C12H8F12I2N2 (P-1): theory against experiment

Volume
- calculated, r2SCAN+rVV10: 12.22 Å³/atom
- lab: 12.85 Å³/atom (90 K, diffraction)